HfZrO4 in Pc by LDA -> theoretical Eg^dir 3.741 eV
Mg₂GeSiN₄ in Pc, [100] axis strained uniaxially by -1% by rSCAN -> theoretical Eg^dir 4.375 eV
Ge₃SiO₈ in P2, -0.5% (001) biaxial strain by PBE -> theoretical Eg^dir 2.237 eV
CrO₃ in Ama2, (001) biaxial strain, ε∥ = -3.6%, ε⊥ = 0 by vdW-DF2 -> theoretical Eg^dir 1.835 eV; vs experimental value: unstrained CrO3 (Ama2): optical gap 2.0 eV (crystalline)
wurtzite SiGe in P63mc by PBEsol -> theoretical Eg^dir 0.388 eV
AlScYN₃ in P3m1, +1.5% (0001) biaxial strain by PBE -> theoretical Eg^dir 1.566 eV
ZnGeH₆ in Imma by HSE06@PBE -> theoretical Eg^dir 2.474 eV
Sn₃Si₅ in C2/c by PBE0 -> theoretical Eg^dir 1.726 eV
Zn₃MgO₄ in Amm2, [100] axis strained uniaxially by +2% by r²SCAN+D4 -> theoretical Eg^dir 1.805 eV; vs experimental value: Zn3MgO4 (alloy, P63mc): band gap 3.83 eV (film, optical absorption)
ZrHfSr₂O₆ in P4/m, constrained to the Sr₂HfTiO₆ lattice by PBE+U -> theoretical Eg^dir 3.617 eV
Ba2ZrTiO6 in Fm-3m, at 7.5 GPa by LDA -> theoretical Eg^dir 2.333 eV
AlGaInN₃ in P3m1, +0.75% (0001) biaxial strain by PBE -> theoretical Eg^dir 0.719 eV
ZrSi3O8 in Fmm2, +3% biaxial strain in the (100) plane by PBE -> theoretical Eg^dir 4.443 eV
AlSb in F-43m by HSE06@PBE -> theoretical Eg^dir 1.964 eV; vs experimental value: smallest direct gap 2.3 eV
Ta₄Ag₂O₁₁ in R3̄c, constrained to the Na₂Ta₄O₁₁ lattice by r2SCAN -> theoretical Eg^dir 2.878 eV; vs experimental value: unstrained Ta4Ag2O11 (R-3c): band gap 3.9 eV (powder)
Zn₂CdMgO₄ in P3m1, -1.5% (0001) biaxial strain by HSE06@PBE -> theoretical Eg^dir 1.888 eV
PdZnO₂ in Pmna by HSE06@PBE -> theoretical Eg^dir 2.831 eV
ZnSiN₂ in P3m1, -1.2% (0001) biaxial strain by B3LYP -> theoretical Eg^dir 2.448 eV
w-BN in P6₃mc, -3% (101̄0) biaxial strain by HSE06@PBE -> theoretical Eg^dir 9.487 eV; vs experimental value: BN (hexagonal (layered), P63/mmc): smallest direct gap 6.42 eV (film, 300 K, photocurrent excitation spectroscopy)
SnGeO4 in Pmn21 by GW (G₀W₀@PBE) -> theoretical Eg^dir 2.064 eV
AlInO₃ in P6₃/mmc, pressure: 4.5 GPa by PBEsol -> theoretical Eg^dir 2.766 eV
In₃P₂As in Cc, [001] axis strained uniaxially by +1% by PBE0@PBE -> theoretical Eg^dir 1.542 eV
Ag₂H₂OSe in Pm by mBJ -> theoretical Eg^dir 1.008 eV
ferroelectric NbLiO₃ in R3c, +0.75% (0001) biaxial strain by RPBE -> theoretical Eg^dir 3.456 eV; vs experimental value: unstrained NbLiO3 (R3c): smallest direct gap 4.3 eV (single crystal, 298 K, direct transition)